{"compound": "baddeleyite (zirconia)", "system": "(001) surface plane, slab thickness = 5.3 Å", "method": "GGA-PBEsol", "remark": "doubtful: it includes the strain energy of another functional's geometry", "γ_surf [J m⁻²]": 1.30, "expt.": "ZrO2 (monoclinic, P21/c): mean surface energy 1.9 J/m² (surface enthalpy, derived from calorimetric data)"}
{"compound": "face-centered cubic palladium", "system": "(111) surface plane, slab thickness = 9.1 Å", "method": "PW91", "remark": "doubtful: it includes the strain energy of another functional's geometry", "γ_surf [J m⁻²]": 1.31, "expt.": "Pd (fcc, Fm-3m): mean surface energy 2.1 J/m²"}
{"compound": "oP10-iron tetraboride", "system": "C(B) defect (7-fold site), 6.25% C-doped", "method": "GGA-PBEsol", "near-Fermi-level density of states (DOS, window half-width ≈ 0.4 eV) [states/eV per atom]": 0.374}
{"compound": "Hf12As2S19Se3", "space_group": "P1", "system": "far pair", "method": "r²SCAN+D3(BJ)", "minimum distance between the two arsenic atoms [Å]": 6.076}
{"compound": "Ge2Sc2Te5", "space_group": "P-3m1, No. 164", "system": "Sc(Ge)^× defect, 36-atom cell, μi = μi(pure element)", "method": "rev-vdW-DF2", "remark": "doubtful", "energy of formation [eV]": -1.90}
{"compound": "HgMg3O6Zn2", "space_group": "C2, No. 5", "method": "MACE-MPA-0 (machine-learned potential)", "incompressibility [GPa]": 103}
{"compound": "Ge6NbTa2", "space_group": "C222, No. 21", "method": "SevenNet-0 (machine-learned potential)", "incompressibility [GPa]": 155}
{"compound": "CoP2Zr", "space_group": "P4/nmm, No. 129", "method": "r²SCAN", "near-Fermi-level density of states (DOS, window half-width ≈ 0.4 eV) [states/eV per atom]": 0.573}
{"compound": "indium monosulfide (InS)", "space_group": "P6_3/mmc, No. 194", "method": "HSE06@PBE", "calculated direct band gap [eV]": 1.526, "expt.": "InS (orthorhombic, Pnnm): smallest direct gap 2.58 eV (single crystal, 10 K, optical absorption)"}
{"compound": "C2NNb3Ta3", "space_group": "P3, No. 143", "method": "optB88-vdW", "near-Fermi-level density of states (DOS, window half-width ≈ 0.4 eV) [states/eV per atom]": 0.368}
{"compound": "BiSbSeTe2", "space_group": "C2/m", "system": "sheet, 1 layer", "method": "PET-OMat-S+D3(BJ) (machine-learned potential)", "cleaving energy [J m⁻²]": 0.39}
{"compound": "CsGaS2-mC16", "system": "(001) surface plane, slab thickness = 5.5 Å", "method": "HSE06@PBE", "conduction band minimum below the vacuum level [eV]": 1.68}
{"compound": "yttrium dodecaboride (YB12)", "space_group": "Fm-3m, No. 225", "system": "(001) surface plane, slab thickness = 11.2 Å", "method": "GGA-PBEsol", "average nearest-neighbor distance [Å]": 1.761, "slab thickness d between the centres of the outermost atoms [Å]": 9.733, "shortest interatomic distance [Å]": 1.649}
{"compound": "Lu2O3", "system": "(0001) film, about 12 Å thick", "method": "WC", "calculated VBM–CBM gap [eV]": 3.83}
{"compound": "ReS3SeW", "space_group": "P3m1, No. 156", "method": "LAK", "magnetic moment per atom [μB per atom]": 0.17}
{"compound": "ordered W0.6Mo0.4N", "space_group": "P-6m2, No. 187", "system": "O(i)^× defect, cell size N_atoms = 40", "method": "GGA-PBE", "near-Fermi-level density of states (DOS, window half-width ≈ 0.4 eV) [states/eV per atom]": 0.445}